rock-salt ZrN (Fm-3m)
functional: DFT-LDA
E_form: -2.20 eV atom⁻¹
expt.: formation enthalpy -355.6 kJ/mol

zinc-blende InN
functional: GFN1-xTB (tight binding)
bulk elastic modulus: 77 GPa
expt.: InN (wurtzite, P63mc): bulk modulus 140 GPa (300 K, adiabatic, derived from measured elastic constants)

AuAg7 intermetallic (Pmm2)
functional: EAM (force field)
bulk elastic modulus: 106 GPa

B1-MoN (Fm-3m)
functional: DFT (PBEsol)
calculated density: 9.246 g/cm^3
mean nearest-neighbor separation: 2.145 Å
a-axis lattice constant: 4.291 Å
min. NN distance for Mo: 2.145 Å
expt.: MoN (B1, Fm-3m): a = 4.24 Å (film, after annealing at 6 GPa and 1200 C, minority phase, X-ray diffraction); MoN (hexagonal): density 9.2 g/cm³ (298 K)

KLaAsCl (R3m)
functional: PET-OMAD-S (machine-learned potential)
E_form: -1.46 eV atom⁻¹

MoW3Se6Te2, two-dimensional crystal, uniaxial ΔL/L_0 = +2% along the in-plane direction orthogonal to a shortest lattice vector
functional: DFT (PBEsol)
remark: doubtful
EA: 3.51 eV

Lu2NiSiS6 (P4/mmm)
functional: MACE-MPA-0 (machine-learned potential)
mean atomic volume: 18.6 Å³/atom

Sc2ZrAs2S2 (Pmmm), +3% equibiaxial strain in (010)
functional: rSCAN
density of electronic states g(E) within roughly 0.2 eV on either side of the Fermi level: 0.380 states/eV per atom

DyFeCo4 intermetallic (P-6m2)
functional: DFT (PBEsol)
DOS spin polarization near E_F: -79.96 %
largest atomic spin magnetic moment: 4.595 μB

NiCr2O4 (Fd-3m), -2.25% uniaxial strain along [001], other dimensions held
functional: DFT-LDA
magnetic moment: 0.57 Bohr magnetons per atom
expt.: unstrained NiCr2O4 (spinel, Fd-3m): saturation moment per atom 0.043 μB

InGa2N3 (indium gallium nitride) (I-4m2)
functional: r2SCAN meta-GGA
remark: without LO-TO splitting
highest optical phonon frequency at Γ: 661 1/cm

Hg3AsSe4I, sheet
functional: HSE06@PBE
remark: doubtful
EA: 3.50 eV

Li2BiNbO6 (R-3)
functional: DFT (PBE)
directional harmonic mean hole mass ⟨1/m_h*⟩⁻¹: 2.002 mₑ

NbC (niobium carbide) (P63/mmc)
functional: DFT (PBEsol)
mean atomic volume: 12.9 Å³/atom
expt.: NbC (Fm-3m): volume 11.16 Å³/atom (diffraction)

Sr2MgIrO6 (strontium magnesium iridium oxide) (Fm-3m), -3.6% equibiaxial strain in (001)
functional: r2SCAN meta-GGA
remark: not the ground state
magnetic moment: 0.29 Bohr magnetons per atom

ordered In0.5Ga0.5As (P3m1), with the lattice vectors of InGaP2
functional: DFT (PBEsol)
wavenumber of the lowest-lying optical phonon at the Brillouin zone centre (negative if imaginary): 13.46 1/cm

Fe2CoNi2 intermetallic (R-3m)
functional: r2SCAN meta-GGA
remark: doubtful: it includes the strain energy of another functional's geometry
E_form: 0.01 eV atom⁻¹

DyGaO3 (dysprosium gallium oxide) (R3c)
functional: MACE-MPA-0 (machine-learned potential)
G_VRH: 62.95 GPa
VRH Young's modulus: 162.3 GPa
elastic tensor component C11: 281.3 GPa
elastic tensor component C12: 141.4 GPa
elastic tensor component C13: 74.19 GPa
elastic tensor component C33: 132.4 GPa

SnPtS4 (P2/m), -1% biaxial strain in the (001) plane
functional: PBE+D3(BJ)
remark: doubtful
electron effective mass m*: 0.46 mₑ

Ba3HfZr2O9 (barium hafnium zirconium oxide) (Cmmm)
functional: LAK
electron effective mass m*: 0.53 mₑ

ordered Sn0.5Ge0.5 (I-4m2), uniaxial ε_[110] = +3.6%, ε_⊥ = 0
functional: SCAN
density of electronic states g(E) within roughly 0.2 eV on either side of the Fermi level: 0.468 states/eV per atom
mean carrier speed at the Fermi energy: 12.37 10⁵ m/s

LaLuAl2O6 (lanthanum lutetium aluminum oxide) (Fm-3m), with the lattice vectors of LaBiAl2O6
functional: AM05
theoretical smallest direct gap: 3.160 eV

SrPbTi2O6 (strontium lead titanium oxide) (P4/mmm), +2.4% equibiaxial strain in (001)
functional: DFT (PBE)
remark: doubtful
directional harmonic mean hole mass ⟨1/m_h*⟩⁻¹: 1.791 mₑ

W2S3Se (P-3m1), P-3m1 order with 5% unlike pairs
functional: r2SCAN+D3(BJ)
energy difference ΔE with respect to the P-3m1 arrangement having 20% dissimilar-atom pairs: 0.120 meV/atom